DFT results

| crystal | symmetry | system | experimental value | method | remark | volume [Å³ per atom] |
|---|---|---|---|---|---|---|
| GeHfN2 | R-3m | - | - | rVV10 | - | 13 |
| Pt3Se2Te4 | C2/m, no. 12 | ordering with C2/m symmetry, 39% of pairs unlike | - | PBE+D3(BJ) | - | 23 |
| ScIn2GaO6 | R3, no. 146 | ε_[1-100] = -2%, uniaxial | - | SevenNet-l3i5+D3(BJ) (machine-learned potential) | - | 12 |
| Al2O3 | R3m, no. 160 | - | Al2O3 (R-3c): volume 8.47 Å³/atom (diffraction) | PBE+D3 | doubtful | 9 |
| PbCaH4 | Pmn2_1, no. 31 | - | - | r2SCAN meta-GGA | - | 13 |
| Co2Pt3PdNi2 | Pmm2, no. 25 | (100) biaxial strain, ε = -3% | - | DFT (PBE) | - | 13 |
| ordered Sc0.75In0.25N | R-3m, no. 166 | - | - | SevenNet-0 (machine-learned potential) | - | 12 |
| SnSi7C5Ge3 | Pm, no. 6 | (010) biaxial strain, ε = -1.5% | - | DFT (PBEsol) | - | 13 |
| antifluorite Mg2Si | - | - | volume 21.22 Å³/atom (diffraction) | r2SCAN meta-GGA | - | 21 |
| SbTaS2Se2 | P-6m2, no. 187 | - | - | PBE+D3(BJ) | - | 22 |
| body-centered cubic Nb | - | - | volume 17.98 Å³/atom (diffraction) | DFT (PBEsol) | - | 17 |
| ordered Ta0.5Nb0.5C | P-6m2, no. 187 | (0001) biaxial strain, ε = -2.4% | - | DFT (PBE) | - | 11 |
| GaAlNAs | P3m1, no. 156 | ε_[0001] = -1.5%, uniaxial | - | DFT (PBE) | - | 16 |
| PtPdFe2 | C2/m, no. 12 | - | - | DFT (PBE) | - | 14 |
| ZrSiO4 | P21/c | - | ZrSiO4 (I41/amd): volume 10.94 Å³/atom (diffraction) | PET-OMat-S (machine-learned potential) | - | 10 |
| VOF3 | P-421m | - | VOF3 (P21/c): volume 13.02 Å³/atom (183 K, diffraction) | PBE+D3(BJ) | - | 14 |
| PdAs2 | C2/c, no. 15 | - | PdAs2 (Pa-3): volume 17.81 Å³/atom (diffraction) | optB88-vdW | - | 21 |
| AgPrH2 | P-3m1, no. 164 | at 1.5 GPa | - | PET-OMat-S (machine-learned potential) | - | 20 |
| GaBi | P4/nmm, no. 129 | - | - | PET-OMat-S (machine-learned potential) | - | 28 |
| CaIn2 | P6_3/mmc, no. 194 | (0001) biaxial strain, ε = -2.4% | - | DFT-LDA | - | 24 |
| MgTe3 | P-42_1m, no. 113 | - | - | DFT (PBEsol) | - | 33 |
| Pb2TiTaO6 | P4/mmm, no. 123 | ε_[100] = -0.5%, uniaxial | - | DFT (PBE) | - | 13 |
| Ti2CN | P4/mmm, no. 123 | (001) biaxial strain, ε = +1% | - | MACE-MPA-0 (machine-learned potential) | - | 10 |
| Ba2FeTaO6 | P4/mmm, no. 123 | - | - | MACE-MPA-0 (machine-learned potential) | not the ground state | 14 |